Sn4PbSi3 in Amm2
functional: GFN1-xTB (tight binding)
volume: 29.6 Å³ per atom

Sb in Pm-3m
functional: PET-OMAD-S (machine-learned potential)
volume: 28.7 Å³ per atom
observed: volume = 31.55 Å³/atom (diffraction)

Sr2PtCoSi2 in P-4m2, -1.6% biaxial strain in the (001) plane
functional: GGA-PBEsol
volume: 22.5 Å³ per atom

In5Ga2PSb6 in R3m
functional: r²SCAN
volume: 32.0 Å³ per atom

Ba2BiTaO6 in C2/m, +1.5% uniaxial strain along [001]
functional: r²SCAN
volume: 15.9 Å³ per atom

Y3Ni4Ge4 in Immm
functional: MACE-MPA-0 (machine-learned potential)
volume: 17.1 Å³ per atom

Ba2LaRuO6 in R-3, +3% uniaxial strain along [0001]
functional: r²SCAN
volume: 15.8 Å³ per atom
observed: unstrained Ba2LaRuO6 (P-1): volume = 15.59 Å³/atom (diffraction)

Fe2Si in P-3m1, -1.6% uniaxial strain along [0001]
functional: GGA-PBEsol
volume: 10.3 Å³ per atom

SnZnSSe in Pmmn
functional: PET-OMat-S (machine-learned potential)
volume: 23.1 Å³ per atom

Ga6AlP6As in R3m, at 4 GPa
functional: GFN1-xTB (tight binding)
volume: 21.3 Å³ per atom

Ta6NiPt in Pm-3
functional: PET-OMat-S (machine-learned potential)
volume: 17.0 Å³ per atom

ScNi2Pt2Au in Imm2, +0.8% biaxial strain in the (001) plane
functional: GGA-PBEsol
volume: 14.8 Å³ per atom

TiMo2Si3C6 in P3m1
functional: GGA-PBEsol
volume: 11.4 Å³ per atom

Co4CuAl5 in R-3m, +1% biaxial strain in the (0001) plane
functional: r²SCAN
volume: 11.7 Å³ per atom

NbRuIrCu in Pmmm, -1.2% biaxial strain in the (001) plane
functional: vdW-DF
volume: 14.8 Å³ per atom

Hf3ZrSb2As2 in P-3m1, +3% biaxial strain in the (10-10) plane
functional: r²SCAN
volume: 22.5 Å³ per atom

cubic Laves phase HfNi2
functional: PET-OMat-S (machine-learned potential)
volume: 13.7 Å³ per atom
observed: volume = 13.72 Å³/atom (diffraction)

TaW3Mo4Ru4Pt4 in Immm
functional: HSE
volume: 14.8 Å³ per atom

Pb3CdS2Se2 in R3m, -2.25% biaxial strain in the (11-20) plane
functional: vdW-DF-cx
volume: 25.6 Å³ per atom

zinc-blende ZnS in F-43m
functional: HSE
volume: 19.9 Å³ per atom
observed: volume = 19.09 Å³/atom (diffraction)

NbMo3CN3 in P3m1, +2.4% biaxial strain in the (0001) plane
functional: SevenNet-0 (machine-learned potential)
volume: 11.0 Å³ per atom

AuCu5 in P-62m
functional: HISS
volume: 13.0 Å³ per atom

Cu2MnGa in Fm-3m
functional: MACE-MPA-0 (machine-learned potential)
volume: 13.4 Å³ per atom

Ge3SeTe2 in P3m1
functional: PET-OMAD-S (machine-learned potential)
volume: 24.7 Å³ per atom